First-principles data

Formula, Space group, Case, experiment, Functional, Atomic volume [Å^3/atom]
CaPt5, "P6/mmm, hexagonal", -, -, r2SCAN, 18
Ti4AlN3 MAX phase, -, "ε_[0001] = -3%, uniaxial", unstrained Ti4AlN3 (P63/mmc): volume 11.33 Å³/atom (diffraction), PBEsol, 11
α-TeVO4, -, "ε_[100] = +1.5%, uniaxial", unstrained TeVO4 (P21/c): volume 12.78 Å³/atom (diffraction), PET-OMat-S (machine-learned potential), 13
ZrHfCN, "Cm, monoclinic", -, -, PET-MAD-S 1.6 (machine-learned potential), 12
GeSiO4, "Cmmm, orthorhombic", -1.5% (001) biaxial strain, -, PBE+D3, 9
BaS, "P63/mmc, hexagonal", starting from the wurtzite structure, BaS (Fm-3m): volume 32.58 Å³/atom (diffraction), PET-OMAD-S (machine-learned potential), 39
Ga2AlSbAs2, "P3m1, trigonal", -, -, PBE, 26
InAl3P2As2, "R3m, rhombohedral", at 4 GPa, -, PBEsol, 22
ZnO, "P42/mnm, tetragonal", -, ZnO (P63mc): volume 11.80 Å³/atom (diffraction), LDA+U, 11
InSbSeTe2, "R3m, rhombohedral", "ε_[1-100] = -0.75%, uniaxial", -, LDA, 28
AgCuAl2, "Pmm2, orthorhombic", "ε_[001] = +4.5%, uniaxial", -, MACE-MPA-0 (machine-learned potential), 15
BaCaHf2O6, "P4/mmm, tetragonal", -, -, MACE-MPA-0 (machine-learned potential), 14